Within PET-OMat-S (machine-learned potential), Y3In3Se5S [Cm] is found to have a transverse sound velocity vt of the polycrystalline aggregate of 1.792 km/s and a Debye characteristic temperature from elastic data of 194.5 K. Within G0W0+BSE, a (010) slab of orthorhombic ZnSiO3 [Pnc2, No. 30] (3.6 Å slab) is found to have an EB of the lowest-lying direct exciton of 1.806 eV and a spectral position of the lowest-energy bright exciton of 3.653 eV. A thin (100)-oriented layer of Al2Hf3 (~11 Å thick, outermost Al replaced by Ga) was studied in HSE06 hybrid DFT, where its electronic density of states near the Fermi level (within about 0.2 eV) equals 0.726 states/eV per atom. Within TASK, orthorhombic SnNa2I3Cl [Amm2, No. 38] is found to have a harmonic mean of the directional hole effective masses of 1.155 m0. As measured, AlCo2Nb (Fm-3m) has an ordered moment of 0.67 μB (for Co). Within DFT-LDA, Heusler AlCo2Nb is found to have an electronic density of states near the Fermi level (within about 0.2 eV) of 0.733 states/eV per atom, a ⟨vF⟩ of 2.285 10⁵ m/s, a spin polarization near EF of 3.80 % and a largest local magnetic moment (spin contribution) of 0.847 μ_B. A (010) slab of monoclinic Tl5Cl3Br2 [C2/m, No. 12] (8.8 Å slab) was studied in r2SCAN meta-GGA, where its specific surface energy equals 0.15 J/m². monoclinic Au2AgK3As2 [C2/m, No. 12] was studied in LAK, where its E_f equals -0.58 eV atom⁻¹. Within HSE06+D3(BJ), N on the S site (next to 2 Hf and 1 V) in monoclinic VZrHf2S8 [P2/m, No. 10] (1 of 16 replaced) (remark: doubtful: it includes the strain energy of another functional's geometry) is found to have a substitution energy E_sub of 1.58 eV. Within r²SCAN+rVV10, a (110) slab of orthorhombic Pd2Sr3As3 [Cmcm, No. 63] (8.1 Å slab) is found to have an electronic density of states near the Fermi level (within about 0.2 eV) of 0.561 states/eV per atom. Within EAM (force field), tetragonal CuZr4Mg [P4/mmm, No. 123] is found to have a lowest optical-branch frequency at the BZ center (negative for an imaginary mode) of 77.97 cm⁻¹. Within r2SCAN meta-GGA, Mg2CrFeAl2O8 [Imm2] (remark: not the ground state) is found to have a GH of 78.33 GPa, an E_Hill of 206.9 GPa, a maximum phonon frequency at Γ (simulation cell) of 751.3 cm⁻¹, a largest local magnetic moment (spin contribution) of 3.866 μ_B, a formation energy referenced to the Imma phases of MgFeAlO4 and MgCrAlO4 of -2.087 meV/atom and a Voigt-Reuss-Hill Poisson ratio ν_VRH of 0.321. A neutral In-on-P antisite (site 1 of 4) in InAl3P4 [R3m] (32-atom cell) was studied in r2SCAN meta-GGA, where its mean outward relaxation of the nearest neighbours around the defect equals 0.170 angstrom and its largest host-atom relaxation distance equals 0.368 angstrom. The (10-11) surface of V4Cr2Mn3 [P-3m1] (12.6 Å film) was studied in SOGGA (remark: doubtful: it includes the strain energy of another functional's geometry), where its specific surface energy equals 3.68 J/m². A (100) slab of tetragonal Cr5W4 [I4/mmm, No. 139] (8.9 Å slab) was studied in GGA-PBEsol, where its specific surface energy equals 3.76 J/m². A (110) slab of tetragonal GaAgPd2 [P4/mmm, No. 123] (8.2 Å slab) was studied in DFT-LDA (remark: doubtful), where its electronic density of states near the Fermi level (within about 0.2 eV) equals 0.322 states/eV per atom. Sc6Zn2Cd3Si [Amm2] was studied in r2SCAN meta-GGA, where its average bond length from Cd to its 8 closest atoms equals 2.981 angstrom.